Simulation summary

CuSnO₂ in #99, cell parameters taken from SnCdO₂
functional: PBE+D3(BJ)
remark: doubtful
mean density of states in a window of roughly ±0.2 eV centred on EF: 0.532 states/eV per atom

Ni₄PdCo₅ in #156, (0001) plane strained biaxially by -2.25%, remaining dimensions unchanged
functional: DFT (PBEsol)
mean density of states in a window of roughly ±0.2 eV centred on EF: 0.991 states/eV per atom
spin polarisation of the electronic states near the Fermi level: -67.37 %
largest local magnetic moment (spin contribution): 1.700 μB
total energy per atom referenced to zero strain: 20.44 meV atom⁻¹
⟨σ∥⟩ (tension positive): -13.94 GPa

ReTaS₂Se₂ in #187
functional: PBE+D3(BJ)
mean density of states in a window of roughly ±0.2 eV centred on EF: 0.755 states/eV per atom

Cu₅Ni₂ in #166, (0001) biaxial strain, ε = +2.4%
functional: DFT-LDA
mean density of states in a window of roughly ±0.2 eV centred on EF: 0.544 states/eV per atom
total energy per atom referenced to zero strain: 13.44 meV atom⁻¹
⟨σ∥⟩ (tension positive): 8.055 GPa

Hf2TaNbC4 in C2/m, -1.5% biaxial strain in the (001) plane
functional: DFT (PBEsol)
mean density of states in a window of roughly ±0.2 eV centred on EF: 0.281 states/eV per atom
total energy per atom referenced to zero strain: 11.37 meV atom⁻¹
⟨σ∥⟩ (tension positive): -10.76 GPa

TlHg3 in Pm-3m
functional: r2SCAN meta-GGA
mean density of states in a window of roughly ±0.2 eV centred on EF: 0.285 states/eV per atom

ReW₂ in #69, (001) biaxial strain, ε = -1%
functional: DFT (PBE)
mean density of states in a window of roughly ±0.2 eV centred on EF: 0.737 states/eV per atom
Fermi-surface average of vF: 6.948 10⁵ m/s

TaSe₂, atomically thin sheet, cell parameters taken from TaS₂
functional: DFT-LDA
mean density of states in a window of roughly ±0.2 eV centred on EF: 0.933 states/eV per atom

MnP-type NiGe, +2.4% uniaxial strain parallel to [100]
functional: DFT (PBEsol)
mean density of states in a window of roughly ±0.2 eV centred on EF: 0.306 states/eV per atom
total energy per atom referenced to zero strain: 3.337 meV atom⁻¹
uniaxial stress (+ tensile, − compressive): 3.051 GPa

anti-CdI2-type Ag₂F
functional: r2SCAN meta-GGA
mean density of states in a window of roughly ±0.2 eV centred on EF: 0.113 states/eV per atom

NiCoSi₄ in #123, (001) plane strained biaxially by -3.6%, remaining dimensions unchanged
functional: MS2
mean density of states in a window of roughly ±0.2 eV centred on EF: 0.159 states/eV per atom

AlCo₂Ti in #123, -1.5% uniaxial strain parallel to [001]
functional: RPBE
mean density of states in a window of roughly ±0.2 eV centred on EF: 0.412 states/eV per atom
Fermi-surface average of vF: 3.369 10⁵ m/s
spin polarisation of the electronic states near the Fermi level: 64.38 %
largest local magnetic moment (spin contribution): 0.596 μB
measured: unstrained AlCo2Ti (Fm-3m): ordered moment = 0.35 μB (for Co)